First-principles data

tetragonal Zn$_4$MgSe$_5$ (I$\bar{4}$) was studied in DFT-HSE06, where its calculated lowest direct bandgap equals 2.71 eV.
Within DFT-HSE06, cubic Hg$_3$MgSe$_4$ (P$\bar{4}$3m) is found to have a calculated lowest direct bandgap of 0.76 eV.
orthorhombic ScCuBaS$_3$ (Cmcm) was studied in DFT-HSE06, where its calculated lowest direct bandgap equals 2.00 eV and its calculated E$_g$^SOC equals 1.76 eV. Measurements on it find an optical gap of 2.06 eV (at an unstated temperature, by diffuse reflectance, on a powder) and a band gap of 2.06 eV (powder, diffuse reflection spectroscopy).
Within DFT-HSE06, tetragonal BeMgTe$_2$ (I$\bar{4}$2d) is found to have a calculated lowest direct bandgap of 2.90 eV and a calculated E$_g$^SOC of 2.62 eV.